Calculated properties

We ran r2SCAN on ScTaS2 (P-3m1) and found that its density of states within about 0.2 eV of the Fermi level is 0.291 states/eV per atom and its mean Fermi velocity is 3.225 10⁵ m/s.

We ran WC on Pt2Al3 (P-3m1) and found that its density of states within about 0.2 eV of the Fermi level is 0.176 states/eV per atom.

When a sheet of GeSb2SeTe3 (+2.4% uniaxial strain in its plane, at right angles to a shortest lattice vector) is calculated with PBE0@PBE (remark: doubtful), the ionization potential is 6.22 eV.

When ordered Sn0.4Ge0.3Si0.3 (Imm2) (-1.5% [001] uniaxial strain) is calculated with PBEsol (remark: doubtful), the density of states within about 0.2 eV of the Fermi level is 0.078 states/eV per atom.

In experiments on unstrained LiLa2RuO6 (P21/c), the volume is 12.20 Å³/atom (diffraction). When double perovskite LiLa2RuO6 (under biaxial strain of -0.75% in the (100) plane) is calculated with PBE (remark: not the ground state), the volume is 12.5 Å³/atom.

We ran PBEsol on FeCo3Ni (Cm) (-2.25% biaxial strain in the (001) plane) and found that its lattice constant a is 7.952 Å, its lattice constant b is 2.398 Å, its lattice constant c is 6.072 Å, its density is 9.389 g/cm³, its mean distance to the nearest neighbour is 2.394 Å and its shortest distance from Co to its first shell of neighbours is 2.388 Å.

When ordered NbSe1.25Te0.75 (P3m1) is calculated with PBE+D3(BJ), the formation energy is -0.69 eV/atom.

We ran PBEsol on ordered Ge0.25Si0.75O2 (C2/m) (-1% [001] uniaxial strain) and found that its calculated band gap is 3.75 eV.

When GaB3N2P2 (Pmm2) is calculated with HSEsol, the calculated band gap is 1.13 eV.

When L12 Pt3Ni (under biaxial strain of +0.5% in the (001) plane) is calculated with PBE, the magnetic moment is 0.00 μB/atom.

When ordered In0.5Al0.5As0.5P0.5 (Pmm2) (+1% [100] uniaxial strain) is calculated with PET-OMAD-S (machine-learned potential), the energy relative to the unstrained cell is 0.613 meV/atom and the uniaxial stress, positive in tension is 0.839 GPa.

We ran PBE0@PBE on NaLaHf2Se6 (Amm2) and found that its calculated band gap is 1.85 eV.